Within r2SCAN, the (0001) α-Zr surface [P63/mmc] (slab thickness = 15.5 Å) is found to have a calculated band-gap energy of 0.00 eV. In the lab, bulk Zr (hexagonal, P63/mmc) shows a band gap of 0 eV (a metal, no gap). Within HSE03, the (11-20) ordered AlP0.5As0.5 surface [R3m] (slab thickness = 5.9 Å) is found to have a calculated band-gap energy of 0.75 eV. Within PET-MAD-S 1.6 (machine-learned potential), Ga3In3Sb2As4 [Cm] is found to have a VRH shear modulus G of 28.44 GPa, an E_Hill of 72.35 GPa, a highest phonon frequency at q = 0 for the cell used in the calculation of 235.0 1/cm, a mixing energy relative to InGaSb2 and InGaAs2 in the R3m structure of 15.96 meV atom⁻¹, a polycrystalline Poisson's ratio ν (Hill average) of 0.272 and an empirical Vickers hardness estimate of 4.294 GPa. Substitutional Te on the I site (Te_I) in a sheet of AlPd5I2 (substitution level 1/8) was studied in PBEsol, where its unit-cell parameter a equals 4.018 angstrom, its thickness t measured between outermost atomic centres equals 7.218 angstrom, its ⟨d⟩ from the doped site to its 4 NNs equals 2.611 angstrom and its relative variation of the area per atom equals -0.354 %. Ga2PN [P-4m2] was studied in PET-OMat-S (machine-learned potential), where its mixing energy relative to GaN and GaP in the F-43m structure equals 221.8 meV atom⁻¹. A 2D sheet of WSSe [P-3m1] (5 layers thick) was studied in LDA+SOC, where its calculated band-gap energy equals 0.68 eV. Experimentally, WSSe (P3m1) has an optical gap of 1.89 eV (film, 1 layer, 4 K, reflectance contrast and photoluminescence). Within PBEsol, the (110) CdAgLi2 surface [F-43m] (slab thickness = 4.6 Å) is found to have a calculated band-gap energy of 0.00 eV. Within LDA, the (010) In2Ni3Sb2 surface [Cm] (slab thickness = 8.1 Å) is found to have a N(E) within ~0.2 eV of EF of 0.577 states/eV per atom. Within CHGNet 0.3.0 (machine-learned potential), ordered Fe2Si0.5Ge0.5O4 [F-43m] is found to have a bulk elastic modulus of 129 GPa. the (001) ordered Na2Zn0.5Cd0.5S2 surface [I222] (slab thickness = 16.3 Å) was studied in PET-MAD-S 1.6+D3(BJ) (machine-learned potential), where its E_surf equals 0.47 J/m^2. A neutral Cd antisite on the Zn site (Cd_Zn) in ordered Zn0.75Cd0.25Cl2 [R-3m] (24-atom supercell, elemental reference states) was studied in r2SCAN (remark: doubtful: it includes the strain energy of another functional's geometry), where its ΔEf equals 0.10 eV. The neutral Zn self-interstitial (Zn_i) in ordered Mg0.5Zn0.5O [Cm] (36-atom supercell, elemental reference states) was studied in PBEsol, where its ΔEf equals 4.16 eV. Within PBEsol, L11 CoPt [R-3m] is found to have a N(E) within ~0.2 eV of EF of 1.051 states/eV per atom, a mean carrier speed at the Fermi energy of 3.955 10⁵ m/s, a spin polarization around the Fermi energy of -64.55 % and a largest local magnetic moment (spin contribution) of 1.860 μB. As measured, CoPt (P4/mmm) has an ordered moment of 1.7 μB (powder, for Co, neutron diffraction). Bi3TeSe2 [P3m1] was studied in GFN1-xTB (tight binding), where its elastic stiffness c44 equals 23.92 GPa and its polycrystalline Poisson's ratio ν (Hill average) equals 0.373. Within PBE, the (010) KSb surface [P21/c] (slab thickness = 7.1 Å) is found to have an EA of 2.92 eV. Sn8AuPd [C222] was studied in PBEsol, where its E_f equals -0.21 eV per atom. The (001) surface of GeSiO4 [P-421m] (5.6 Å film) was studied in HSE06@PBE, where its ionization potential (IP) equals 9.45 eV. Within GFN1-xTB (tight binding), Ge5Si9 [R3m] is found to have a calculated energy separation between the highest filled and lowest empty states of 0.164 eV. Within PBE+D3(BJ), substitutional Pb on the Sc site (Pb_Sc) (9-fold site) in ScSbSeTe2 [Cm] (substitution level 1/6) is found to have a unit-cell parameter a of 13.99 angstrom, a lattice constant b of 3.898 angstrom, a lattice parameter c of 10.03 angstrom, a ⟨d⟩ from the doped site to its 9 NNs of 3.328 angstrom and a relative variation of the volume per atom of 2.713 %. the (100) NiIrTi2Si2 surface [Pmn21] (slab thickness = 7.4 Å) was studied in PBEsol, where its N(E) within ~0.2 eV of EF equals 0.838 states/eV per atom. Within RPBE, a neutral interstitial H atom (H_i) in ordered Ge0.125Si0.875 [Pm] (simulation box of 32 atoms) is found to have a calculated largest Eg near the Fermi energy of 0.456 eV and a calculated energy separation between the highest filled and lowest empty states of 0.000 eV. Ti2ZrSr2BaO9 [P-3m1] was studied in PBEsol, where its ρ_calc equals 5.580 g/cm3, its nearest-neighbor distance averaged over all atoms equals 2.133 angstrom, its unit-cell parameter a equals 5.652 angstrom, its lattice parameter c equals 6.922 angstrom, its avg. distance from Ba to its 12 NNs equals 2.831 angstrom and its avg. distance from Sr to its 12 NNs equals 2.824 angstrom. Within HSE06, H2Cd2O2BrCl [P3m1] is found to have a calculated band-gap energy of 2.98 eV. ThB12 [Fm-3m] was studied in rVV10 (remark: doubtful: it includes the strain energy of another functional's geometry), where its E_f equals -0.22 eV per atom. Within PBEsol, the (010) marcasite FeTe2 surface (slab thickness = 9.2 Å) (remark: doubtful) is found to have a N(E) within ~0.2 eV of EF of 0.895 states/eV per atom. Within PBEsol, ZrP2 [Pnma] is found to have an E_f of -1.10 eV per atom. InAgYNa [P4mm] was studied in r2SCAN, where its N(E) within ~0.2 eV of EF equals 0.575 states/eV per atom. tetragonal RuSrO3 [I4/mcm] was studied in MACE-MPA-0 (machine-learned potential), where its mean atomic volume equals 12.5 Å³ per atom. As measured, RuSrO3 (Pnma) has a volume of 12.08 Å³/atom (diffraction). A sheet of Bi2Br5Cl was studied in r2SCAN (remark: doubtful: the cell and its end members may not have kept one structure), where its mixing energy relative to isostructural BiBr3 and BiCl3 sheets equals 0.526 meV atom⁻¹. A neutral C antisite on the Si site (C_Si) (site 6 of 7) in Si7C [Cm] (32-site supercell, μ_C at the C-rich limit) was studied in PBE (remark: doubtful: it includes the strain energy of another functional's geometry), where its ΔEf equals 2.60 eV. Within PBE, the (100) Zn2Mg5O7 surface [C2/m] (slab thickness = 9.4 Å) is found to have an ionization potential (IP) of 4.60 eV. Within PBE, Ni3Pb2S2 [R-3m] is found to have a mean atomic volume of 18.4 Å³ per atom. Experimentally, it has a volume of 17.51 Å³/atom (diffraction).